Computed values

When a neutral missing zinc atom (site 3 of 4) in monoclinic Sr3Zn11 (space group C2/m, #12) (28-atom cell) is calculated with DFT-r2SCAN, the mean outward shift of the defect site's first shell of neighbours is 0.105 Å and the largest shift of a host atom is 0.320 Å.
We ran DFT (LDA) on a neutral missing scandium atom (site 2 of 2) in orthorhombic YScN2 (space group Pmmm, #47) (24-atom cell) (remark: doubtful) and found that its net spin moment of the cell is 0.269 μB and its largest spin moment on one atom is 0.053 μB.
When the (110) surface of Y5Zn (space group P4/mmm) (5.0 Å film) is calculated with DFT-PBEsol, the density of states within about 0.2 eV of the Fermi level is 2.049 states/eV per atom.
We ran DFT-r2SCAN on tetragonal LaRhAsO (space group P4/nmm, #129) and found that its lattice constant a is 4.112 Å and its lattice constant c is 8.626 Å. Experiment gives LaRhAsO (P4/nmm) a = 4.123 Å.